Formula	Symmetry	Case	Theory	Remark	Result	lab value
BaTiS3	P4mm	-	MACE-MPA-0 (machine-learned potential)	-	enthalpy of formation -1.62 eV per atom	-
La3TiAl2O9	Cmmm	-	SevenNet-0 (machine-learned potential)	without LO-TO splitting	highest Γ-point phonon frequency 694 cm⁻¹	-
Mg4VN4	P-43m	+2.4% (001) biaxial strain	PBEsol	-	net magnetic moment μ 0.11 μB/atom	-
Be12Ni	I4/mmm	-	PET-OMat-S (machine-learned potential)	-	bulk elastic modulus 119 GPa	-
ZrNb2TaSi8	C222	+3.6% (001) biaxial strain	PBE	-	D(E) averaged from about 0.4 eV below to about 0.4 eV above E_F 0.346 states/eV per atom; elastic strain energy 47.21 meV/atom; mean biaxial stress (tension positive) 12.90 GPa	-
Cd2HfZrO6	P4/mmm	10 GPa	HSE06	-	theoretical minimum direct band gap 0.843 eV	-
Sc3GaN4	Cmmm	-	PBEsol	-	polycrystalline shear modulus in the Voigt-Reuss-Hill approximation 136.0 GPa; E_Hill 335.9 GPa; Poisson's ratio (Voigt–Reuss–Hill average) 0.235; polycrystalline longitudinal sound velocity 8.855 km/s; aggregate shear-wave velocity V_S 5.213 km/s	-
Ni2PAsS2	P2_1	+2% (001) biaxial strain	PBE	-	longest As bond length in the first coordination shell 2.426 Å; (001) out-of-plane strain -1.160 %	-
Si3C2Ge	P3m1	-	PBEsol	doubtful: the k-mesh, or the interpolation on it, may be too coarse	lattice parameter along the a axis 3.050 Å; unit cell dimension c 19.31 Å; average nearest-neighbor distance 2.055 Å; longest Si bond length in the first coordination shell 2.698 Å	-
BaSrZr2O6	Fm-3m	-	PBEsol	-	bulk elastic modulus 164 GPa	-
WSe2	P6_3/mmc	fixed WS2 cell	LDA	-	theoretical minimum direct band gap 1.241 eV	unstrained WSe2 (P63/mmc): smallest direct gap 1.62 eV (300 K, piezoreflectance)
Mn2Cu3Ni3	P-4m2	-	LDA	doubtful	D(E) averaged from about 0.2 eV below to about 0.2 eV above E_F 0.305 states/eV per atom; degree of spin polarisation around E_F 39.06 %	-
SiGe	Pmma	+3.6% [001] uniaxial strain	PBEsol	-	elastic strain energy 9.326 meV/atom; uniaxial stress (tension positive) 3.945 GPa	-
TaVCN	P3m1	-	LDA	-	enthalpy of formation -0.85 eV per atom	-
BP	P63/mmc	-	rev-vdW-DF2	-	V/N 15.8 Å^3/atom	BP (F-43m): volume 11.77 Å³/atom (diffraction)
LaYB6C6	R3m	+1% (0001) biaxial strain	PBEsol	-	lattice parameter along the a axis 6.194 Å; unit cell dimension c 12.34 Å; volumetric mass density 4.431 g/cc; average nearest-neighbor distance 1.669 Å; min. C–1NN distance 1.516 Å; longest C bond length in the first coordination shell 1.608 Å	-
TiBiAl2O6	R32	-	PBEsol	-	V/N 10.1 Å^3/atom	-
PdPt2Co3O6	C2/m	-	PET-OMat-S (machine-learned potential)	-	V/N 10.5 Å^3/atom	-
ScHfMn4	F-43m	-	PBE	-	net magnetic moment μ 0.38 μB/atom	-
KZnP	P6_3/mmc	+1% (0001) biaxial strain	PBE	-	V/N 25.1 Å^3/atom	unstrained KZnP (P63/mmc): volume 24.48 Å³/atom (diffraction)
WMoTe4	P-3m1	-	rev-vdW-DF2	-	V/N 25.4 Å^3/atom	-
Ga2S2Se	Imm2	-	PBE	-	V/N 24.0 Å^3/atom	-
Pd3Ni3GeSi2	Pm	-3% uniaxial strain along [100]	PBEsol	-	V/N 12.7 Å^3/atom	-
MoReS2Te2	Imm2	-1% (010) biaxial strain	PBEsol	-	D(E) averaged from about 0.4 eV below to about 0.4 eV above E_F 0.375 states/eV per atom; elastic strain energy 1.805 meV/atom; mean biaxial stress (tension positive) -1.377 GPa	-
SnSi2Ge3	I-4m2	-	SCAN	doubtful	electron effective mass 0.06 m_0	-
K2W3O9	P-3m1	-	MACE-MPA-0 (machine-learned potential)	-	V/N 13.5 Å^3/atom	-
Ge4Si3	R3m	-3.6% biaxial strain parallel to (0001), zero out-of-plane strain	PET-MAD-S 1.6 (machine-learned potential)	-	elastic strain energy 36.83 meV/atom; mean biaxial stress (tension positive) -8.265 GPa	-
ZrTiGe2	R-3m	-	PBE	-	volumetric mass density 6.208 g/cc; average nearest-neighbor distance 2.641 Å; lattice parameter along the a axis 3.815 Å; unit cell dimension c 18.10 Å; minimum nearest-neighbour distance for Ti 2.610 Å	-
WMoS3Se	Cm	+4.5% shear strain between [001] and [010]	r²SCAN+rVV10	-	theoretical minimum direct band gap 1.729 eV	-
Pb3PtS8	R-3m	-	PBE	-	volumetric mass density 5.654 g/cc; average nearest-neighbor distance 2.533 Å; lattice parameter along the a axis 7.773 Å; unit cell dimension c 18.07 Å; mean Pb-site bond distance (CN = 6) 2.717 Å	-
WHfS3Se	P3m1	-	LDA	doubtful: it includes the strain energy of another functional's geometry	enthalpy of formation -1.11 eV per atom	-
RuGeO4	Cmmm	-	SevenNet-l3i5 (machine-learned potential)	-	polycrystalline shear modulus in the Voigt-Reuss-Hill approximation 85.30 GPa; E_Hill 227.1 GPa	-